[PBE] InAlPAs (space group R3m), (11-20) surface, 6.2 Å film: calculated energy gap = 0.53 eV
[HSEsol] Sc3AlN4 (space group C2/m), (010) surface, 7.7 Å film: calculated energy gap = 1.61 eV
[HSE06] tetragonal SiS2 (space group I-42d), (110) surface, 13.4 Å film: calculated energy gap = 3.52 eV
[r2SCAN] Cd2HgSeTe2 (space group P3m1), (11-20) surface, 9.0 Å film: calculated energy gap = 1.33 eV
[r2SCAN] HfSiC2 (space group P3m1), (11-20) surface, 10.1 Å thick: calculated energy gap = 1.55 eV
[HSE06@PBE] PbF2 (space group Fm-3m), (111) surface, 3.5 Å thick: calculated energy gap = 5.02 eV [expt.: bulk PbF2 (Fm-3m): band gap 5.84 eV (298 K, reflectance)]
[PBE] Ga3P2As (space group I-4m2), (100) surface, 5.8 Å thick: calculated energy gap = 0.25 eV
[PBE] L11 PtAg (space group R-3m), (10-10) surface, 4.9 Å film: calculated energy gap = 0.00 eV
[PBE] Al2CO (space group P-6m2), (11-20) surface, 5.1 Å thick: calculated energy gap = 1.85 eV
[PBEsol] LaCuAl3 (space group I4mm), (100) surface, 6.4 Å thick: calculated energy gap = 0.00 eV
[PBEsol] WAs2 (space group C2/m), (100) surface, 11.9 Å film: calculated energy gap = 0.00 eV
[HSE06@PBE] ordered Mg0.75Zn0.25F2 (space group Immm): calculated energy gap = 8.12 eV
[WC] Cd2AsCl (space group P3m1), (11-20) surface, 8.9 Å thick: calculated energy gap = 0.70 eV
[HSE06@PBE] GaBNP (space group R3m), (11-20) surface, 4.8 Å film: calculated energy gap = 1.37 eV
[r2SCAN] SnGeSTe (space group Cm): calculated energy gap = 0.57 eV
[PBE] CeRuPO (space group P4/nmm), (100) surface, 8.0 Å thick: calculated energy gap = 0.00 eV [expt.: bulk CeRuPO (ZrCuSiAs type, P4/nmm): band gap 0 eV (a metal, no gap)]
[r2SCAN] moganite (SiO2) (space group C2/c): calculated energy gap = 6.58 eV [expt.: SiO2 (phase not stated): band gap 9.0 eV (indirect)]
[RPBE] zinc-blende BN, (110) surface, 3.8 Å thick: calculated energy gap = 0.53 eV [expt.: bulk BN (cubic, F-43m): band gap 6.4 eV]
[HSE06@PBE] LiBeP (space group P4/nmm), (100) surface, 9.0 Å film: calculated energy gap = 2.02 eV
[PBEsol] SnGeSb2SeTe4 (space group Cm): calculated energy gap = 0.00 eV
[r2SCAN] ordered ZrSe0.75S1.25 (space group P1): calculated energy gap = 0.88 eV
[r2SCAN] ordered Ta0.8Nb0.2C (space group C2/m), (100) surface, 13.7 Å thick: calculated energy gap = 0.00 eV
[rev-vdW-DF2] V2NbTa2C5 (space group Immm), (010) surface, 6.6 Å thick: calculated energy gap = 0.00 eV
[PBE0@PBE] CdSnS2 (space group R3m), nanosheet, 3-layer slab: calculated energy gap = 2.05 eV
[HSE06] zinc-blende BP (space group F-43m): calculated energy gap = 1.98 eV [expt.: band gap 2.0 eV (zinc blende)]
[HSE06@PBE] ordered Si0.5Ge0.5 (space group Imm2), (100) surface, 7.9-Å-thick slab passivated with hydrogen: calculated energy gap = 1.88 eV [expt.: Si0.5Ge0.5 (alloy, amorphous): optical gap 1.45 eV (film, hydrogenated a-Si,Ge:H, about 50 at.% Ge, glow discharge, Tauc plot)]
[LDA] TiNiSi (space group P4/nmm), (100) surface, 7.2 Å thick: calculated energy gap = 0.00 eV
[HSE06@PBE] ordered Mg0.2Zn0.8S, slab cut parallel to the (11-20) plane, film thickness ~8 Å, plane indexed on the ordered lattice, Te replacing the outermost S atoms: calculated energy gap = 3.12 eV
[HSE06] In4Ga2As5P (space group Cm): calculated energy gap = 0.70 eV
[MS2] Al3BN4, nanosheet: calculated energy gap = 3.20 eV
[PBEsol+D3] Mg2Bi (space group Amm2), (010) surface, 5.3 Å film: calculated energy gap = 0.00 eV
[rev-vdW-DF2] orthorhombic GeSe, nanosheet, 2-layer slab: calculated energy gap = 1.01 eV [expt.: GeSe (Pnma): band gap 1.26 eV (nanostructure, 4 layers, diffuse reflectance)]